Calculated properties

With PBEsol+D3(BJ), we obtain for Sb substituting for Se (site 2 of 4) in PbCd5Se6 (space group R3) (1 in 24) (remark: doubtful: it includes the strain energy of another functional's geometry) a substitutional energy of 1.77 eV.
Calculations on the point defect S_Se in BeZnSe2 (space group P-4m2, no. 115) (1/16 substitution) with DFT (r2SCAN) yield a substitutional energy of -0.37 eV.
Calculations on the point defect Ru_Pb in galena (lead sulphide) (space group Fm-3m, no. 225) (1/16 substitution) with DFT (LDA) (remark: doubtful: it includes the strain energy of another functional's geometry) yield a substitutional energy of 2.82 eV.
With PET-MAD-S 1.6 (machine-learned potential), we obtain for MgSc2Sn2 (space group P4/mbm) a Hill shear modulus of 40.74 GPa, a Hill-averaged Young's modulus of 101.7 GPa, a C11 of 114.3 GPa, a C12 of 43.58 GPa, a C13 of 46.56 GPa and a C33 of 104.8 GPa.
With DFT (r2SCAN), we obtain for the neutral point defect V_Pd (site 5 of 7) in Fe3Pd13 (space group Amm2, no. 38) (32-atom supercell) an average outward relaxation of the first-neighbor shell around the defect of -0.050 Å and a maximum host-atom displacement of 0.178 Å.
Calculations on Ti3VO6 (space group R3, no. 146) with hybrid DFT (HSE06) (remark: doubtful: it includes the strain energy of another functional's geometry) yield an energy relative to the composition-weighted average of V2O3 and Ti2O3 in their R-3c forms of -70.71 meV per atom.
With DFT (r2SCAN), we obtain for the point defect In_Si (site 5 of 6) in Si3Ge2Sn (space group Pm, no. 6) (1/12 substitution) a lattice parameter a of 6.991 Å, a unit-cell parameter b of 4.071 Å, a lattice constant c of 10.03 Å, an average distance from the dopant site to its 4 nearest neighbors of 2.555 Å and a per-atom volume change ΔV/V0 of 2.357 %.
Calculations on Sc3As2S (space group C2/m, no. 12) with DFT-PBEsol yield an incompressibility of 97 GPa.
Calculations on a (001)-oriented Sc5Co2 surface (space group C2/c, no. 15) (t_film = 12.6 Å) with r2SCAN+rVV10 yield a work function φ of 3.44 eV.
With DFT (r2SCAN), we obtain for a neutral Br-on-Cl antisite in SrClBr (space group P4/nmm) (24-atom cell, from the pure elements) a defect formation enthalpy ΔHf of 0.51 eV.
Calculations on the point defect P_Ge in orthorhombic copper germanate (1/6 substitution) with hybrid DFT (HSE06) (remark: not the ground state; doubtful: the moment doesn't fit the electron count, so bands are partly filled on this k-mesh) yield a computed widest DOS gap near the Fermi level EF of 2.874 eV, a computed HOMO-LUMO energy gap ΔEHL of 0.000 eV, a total magnetic moment per cell of 5.25 Bohr magnetons and a largest single-site spin moment (m_max) of 0.773 Bohr magnetons. Experimentally, undoped CuGeO3 (Pmma) has an optical gap of 3.5 eV (roughly, at an unstated temperature, from the absorption edge).
Calculations on a (010)-oriented CsPbAs surface (space group R3m, no. 160) (t_film = 19.6 Å) with r2SCAN+rVV10 yield an ionization potential of 2.86 eV.
Calculations on the neutral point defect In_Sc in Sc3Pd2In3 (space group P-62m, no. 189) (24-atom supercell) with OFR2 yield a density of states within about 0.4 eV of the Fermi energy of 0.558 states/eV per atom.
With DD-r2SCANH, we obtain for YScNb2O8 (space group C2) a computed widest DOS gap near the Fermi level EF of 5.523 eV and a computed HOMO-LUMO energy gap ΔEHL of 5.523 eV.
Calculations on the (100) surface of Cu2Ge3O8 (space group C2/m) (9.6 Å film) with DFT (r2SCAN) (remark: not the ground state) yield a largest single-site spin moment (m_max) of 0.705 Bohr magnetons.
With DFT (r2SCAN), we obtain for Ti2WGe2 (space group P4/mbm, no. 127) a density of states within about 0.2 eV of the Fermi energy of 0.350 states/eV per atom.
With r2SCAN+D3(BJ), we obtain for the point defect Ir_Rh in TaNbMoRh (space group F-43m, no. 216) (1/8 substitution) a density of states within about 0.4 eV of the Fermi energy of 0.830 states/eV per atom.
With SOGGA, we obtain for Ba2In (space group Pnma, no. 62) a density of states within about 0.4 eV of the Fermi energy of 1.161 states/eV per atom.
Calculations on an atomically thin sheet of zirconium monotelluride (space group P4/nmm, no. 129) (layer number N = 1) with PET-MAD-S 1.6+D3(BJ) (machine-learned potential) yield a cleaving energy of 0.51 J/m^2.
With DFT-PBEsol, we obtain for a (100)-oriented Y3Ni2Si2 surface (space group Immm, no. 71) (t_film = 4.0 Å) a work function φ of 3.58 eV.
With rVV10, we obtain for a neutral S interstitial in ZrSn4S7Se3 (space group P3m1) (45-atom cell, from the pure elements) a defect formation enthalpy ΔHf of 0.79 eV.
With DFT-PBEsol, we obtain for BaSrCd2Cr4O16 (space group P-4m2, no. 115) (remark: doubtful: the cell and its end members may not have kept one structure) an energy relative to the composition-weighted average of SrCdCr2O8 and BaCdCr2O8 in their I-4m2 forms of 3.396 meV per atom.
Calculations on the point defect Te_B in Ta3B2 (space group P4/mbm, no. 127) (1/12 substitution) with PET-MAD-S 1.6 (machine-learned potential) yield a substitutional energy of 4.67 eV.
With DFT-PBEsol, we obtain for the point defect Nb_Mo (next to 8 Mo and 4 Ni) in Mo9PtNiCu (space group P4mm, no. 99) (1/36 substitution) a substitutional energy of -0.04 eV.